{"compound": "LiOsP", "space_group": "P4/nmm", "method": "r2SCAN+rVV10", "mass density [g/cm³]": 8.39, "E_coh [eV/atom]": 5.05, "DOS at E_F [per eV per atom]": 0.233}
{"compound": "Br|Ge1Si1|Cl at −3% strain with 3.3×10¹² electrons per cm²", "method": "VASP (PBE, rigid bands)", "ΔE_g (Stark) [meV]": 39, "voltage on the gate [V]": 0.413, "capacitance-equivalent thickness t_CET [nm]": 1.57}
{"compound": "tetragonal SiS2", "method": "r2SCAN meta-GGA", "magnetization M [μB per atom]": 0.00}
{"compound": "Ru (10-12) twin GB + 2 B", "method": "Our DFT code (PBE)", "excess energy per unit grain boundary area [J m-2]": -0.265, "W_sep [J m-2]": 4.81, "embrittling potency of the solute [eV per solute]": 0.727}
{"compound": "monoclinic YGeCl5", "space_group": "No. 11", "system": "(010)-oriented surface", "method": "r2SCAN+D4", "surface energy σ [J m-2]": 0.21}
{"compound": "D03 Fe3Al", "method": "r2SCAN meta-GGA", "heat of formation [eV/atom]": -0.14, "lab value": "formation enthalpy -0.202 eV/atom (assessed experimental data)"}
{"compound": "HKMG stack (HfN gate, 2.4 nm HfO2 HK, 0.5 nm SiO2 IL, O plane containing 2 N)", "method": "Tsu-Esaki tunnelling with the PBEsol/HSE06 barrier and PBEsol band mass", "common logarithm of the gate leakage current per unit area [A/cm²]": -3.64}
{"compound": "beryllium-doped GaAs with a dopant concentration of 10^16.4 cm⁻³, annealed at 400 °C after growth at 500 °C, an anion share of 0.7 and a hydrogen partial pressure of 10^−1 bar", "method": "Our DFT code (r2SCAN)", "log10 of the free hole concentration p in cm⁻³": 16.39, "dopant supersaturation [eV]": -1.10}
{"compound": "sodium-doped Cu2O with a dopant concentration of 10^20.7 cm⁻³, annealed at 500 °C after growth at 500 °C, an anion share of 0.6 and a hydrogen partial pressure of 10^−2 bar", "method": "VASP (PBEsol)", "remark": "hydrogen from H2 or its compound with the anion, whichever gives it the lower chemical potential", "acceptor level measured from the valence-band edge [eV]": 0.145}
{"compound": "Na-doped SnSe (10^18.8 cm⁻³) grown at 700 °C with an anion share of 1", "method": "Our DFT code (r2SCAN)", "log10 of the free hole concentration p in cm⁻³": 20.40, "acceptor level measured from the valence-band edge [eV]": 0.00104, "log₁₀(compensating charge density/cm⁻³)": 15.6, "dopant supersaturation [eV]": -0.467}
{"compound": "monoclinic Rh4Ge2SbP", "space_group": "No. 6", "method": "r2SCAN meta-GGA", "mass density [g/cm³]": 9.37, "E_hull (compound itself excluded from the hull) [meV atom⁻¹]": 30, "E_coh [eV/atom]": 5.04, "DOS at E_F [per eV per atom]": 0.15}
{"compound": "triclinic ZnMo6S8", "space_group": "No. 1", "system": "(010)-oriented surface", "method": "r2SCAN meta-GGA", "surface energy σ [J m-2]": 0.44}
{"compound": "Pd on Pd(100) at +2% strain, at 430 K and 0.3 ML/s", "method": "VASP (PBE)", "energy barrier for adatom migration on a terrace [eV]": 0.761, "step-edge descent barrier [eV]": 0.899, "decimal logarithm of the island density per square centimetre": 12.79, "exposed seed area fraction after 1 ML of deposition [%]": 29.2, "share of atoms swapped into the seed layer [%]": 0.0}
{"compound": "orthorhombic LaRhGe", "space_group": "No. 62", "method": "DFT (PBEsol)", "mass density [g/cm³]": 8.83, "DOS at E_F [per eV per atom]": 0.30}
{"compound": "zircon-type ScVO4", "method": "r2SCAN meta-GGA", "calculated minimum direct energy gap [eV]": 3.02, "lab value": "optical gap 3.49 eV (77 K, lowest band of the luminescence excitation spectrum)"}
{"compound": "K2PdF4", "space_group": "I4/mmm", "method": "HSE06 hybrid DFT", "calculated minimum direct energy gap [eV]": 4.51}
{"compound": "10^20 cm⁻³ Ga-doped Ge–50 at.% Si grown at a temperature of 650 °C", "method": "Our DFT code (r2SCAN)", "remark": "an upper limit", "log₁₀(compensating charge density/cm⁻³)": 12}
{"compound": "cubic CrIr3", "space_group": "No. 221", "method": "DFT (PBE)", "heat of formation [eV/atom]": -0.22}
{"compound": "orthorhombic K4CdBeO4", "space_group": "No. 23", "method": "DD-r2SCANH with spin-orbit coupling", "calculated band-gap energy [eV]": 4.94}
{"compound": "monoclinic RhTeCl", "space_group": "No. 12", "method": "r2SCAN+rVV10", "E_exfol [meV/Å^2]": 19.0}
{"compound": "tetragonal Cu3VO4", "space_group": "No. 121", "method": "r2SCAN meta-GGA", "electronic part of the relative permittivity at the r²SCAN level": 10.19}
{"compound": "SiC: 4H-SiC with 2 C added and 1 Si removed, structure be7b9d", "method": "Our DFT code (PBEsol)", "energy change from the start [eV]": -3.75}
{"compound": "rhombohedral VAl2B4", "space_group": "No. 166", "method": "r2SCAN meta-GGA", "atomic volume [Å3/atom]": 9.4}
{"compound": "delafossite CuAlO2", "space_group": "No. 166", "method": "r2SCAN meta-GGA", "electronic part of the relative permittivity at the r²SCAN level": 5.27, "lab value": "electronic permittivity 3.6 (single crystal, along c, refractive index from interference fringes)"}
{"compound": "MoC on 2.2 nm HfO2 and 0.5 nm SiO2, oxygen plane with 1 C and 2 N", "method": "VASP (PBE)", "Vth [V]": 0.385, "common logarithm of the gate leakage current per unit area [A/cm²]": -4.96, "effective WF [eV]": 4.59}
{"compound": "tetragonal Ca4MgPd2Ge", "space_group": "No. 140", "method": "a learned potential, which relaxed it where DFT didn't", "volume of the structure optimised with an ML potential alone [Å3/atom]": 24.99, "energy of formation from structural optimisation using only a machine-learning force field [eV/atom]": -0.573, "energy above the convex hull after relaxation with a machine-learned potential alone [meV atom⁻¹]": 77}
{"compound": "orthorhombic Fe2PdCuSb2", "space_group": "No. 51", "method": "r2SCAN meta-GGA", "atomic volume [Å3/atom]": 16.5}
{"compound": "monoclinic Cs3TlV2O6F2", "space_group": "No. 11", "method": "r2SCAN meta-GGA", "heat of formation [eV/atom]": -2.50}
{"compound": "orthorhombic V7Fe14Ga3Ge4", "space_group": "No. 71", "method": "r2SCAN meta-GGA", "magnetization M [μB per atom]": 0.00}
{"compound": "gallium-doped silicon (4×10¹⁴ cm⁻³) at a strain of +0.32%", "method": "effective-mass theory with HSE06 parameters", "RMS radius [nm]": 2.39}
{"compound": "trigonal BaTh2As3", "space_group": "No. 164", "system": "(01-12)-oriented surface", "method": "r2SCAN meta-GGA", "work function φ [eV]": 2.91}
{"compound": "YGaI", "space_group": "P-3m1", "method": "vdW-DF3-opt2", "magnetization M [μB per atom]": 0.00}